First-principles data

Q: What does HSE06 give for Sn3O4 [P21/c]?
A: The calculated band gap is 2.76 eV.
When Sn3O4 (P21/c) is measured, the band gap is 2.46 eV (powder, nanostructure, UV-vis diffuse reflectance).

Task: estimate the HSE06 result for RbLiP [#139].
Answer: calculated band gap 0.42 eV

Q: What does DD-r2SCANH with spin-orbit coupling give for Ag2Te [Cmcm]?
A: The calculated band gap is 1.32 eV.
Experiment gives Ag2Te (P21/c) a band gap of 0.05 eV.

Q: What does PBEsol give for Li3PdH4 [#164]?
A: The calculated band gap is 0.00 eV.

Q: What does GW (G0W0 from r2SCAN) give for Cd3O2Cl2 [#14] (start: r²SCAN)?
A: The calculated band gap is 2.99 eV.

Q: What does HSE06 give for BaGaH5 [#31]?
A: The calculated band gap is 4.17 eV.

Task: estimate the HSE06 result for NaBiF6 [#148].
Answer: calculated band gap 5.37 eV

Task: estimate the HSE06 result for NaTiO(AsO4) [Cc].
Answer: calculated band gap 4.78 eV

Q: What does HSE06 give for Hg3(BF4)F [#82]?
A: The calculated band gap is 2.93 eV.

Task: estimate the r²SCAN result for BaEr2Si3O10 [P21/m] (remark: 4f levels left out).
Answer: calculated band gap 5.60 eV

Q: What does PBE0 give for Cs14Zr7AsF39 [#143]?
A: The calculated band gap is 3.03 eV.

Task: estimate the r2SCAN+D4 result for GeNF [#29].
Answer: calculated band gap 3.56 eV

Task: estimate the DD-RSH-CAM with spin-orbit coupling result for Zn2GeSiAs4 [I-4].
Answer: calculated band gap 1.44 eV

Q: What does r²SCAN give for TiCo2Si2 [I4/mmm]?
A: The calculated band gap is 0.00 eV.

Q: What does r²SCAN give for CaMoAs2 [#194]?
A: The calculated band gap is 0.14 eV.

Task: estimate the r²SCAN result for Li4(BH4)Cl3 [#9].
Answer: calculated band gap 6.98 eV